Within HSE06+D3(BJ), CuS3Sn (R-3, rhombohedral) (-0.75% uniaxial strain along [0001]) is found to have a mean atomic volume of 20 A^3/atom. In the lab, Ga2S3 (Cc) shows a volume of 21.34 Å³/atom (294 K, diffraction). Within PET-MAD-S 1.6 (machine-learned potential), Ga2S3 (R-3, rhombohedral) is found to have a mean atomic volume of 19 A^3/atom. Within vdW-DF3-opt2, ordered Ti0.5Zr0.5Se1.5Te0.5 (P3m1, trigonal) is found to have a mean atomic volume of 24 A^3/atom. Ge2In2La (P-3m1, trigonal) was studied in hybrid DFT (HSE06), where its mean atomic volume equals 26 A^3/atom. AgHf4N2Zn (P-6m2, hexagonal) was studied in DFT (r2SCAN), where its mean atomic volume equals 16 A^3/atom. Within BEEF-vdW, ordered In0.5Al0.5Sb0.25As0.75 (P-4m2, tetragonal) is found to have a mean atomic volume of 28 A^3/atom. Within SevenNet-0 (machine-learned potential), CaCd3Zn (I4mm, tetragonal) is found to have a mean atomic volume of 24 A^3/atom. As measured, O7Sc2Si2 (C2/m) has a volume of 11.47 Å³/atom (diffraction). pyrochlore O7Sc2Si2 was studied in MS0, where its mean atomic volume equals 9 A^3/atom. Within optPBE-vdW, HgZn5Te6 (C222) is found to have a mean atomic volume of 31 A^3/atom. Within DFT (r2SCAN), BaO8Ta2Ti (C2/m, monoclinic) is found to have a mean atomic volume of 17 A^3/atom. Within DFT (PBEsol), ordered Ta0.5Nb0.5N (P-6, hexagonal) is found to have a mean atomic volume of 11 A^3/atom. Within MS0, Ag3Cu (P4/mmm, tetragonal) is found to have a mean atomic volume of 15 A^3/atom.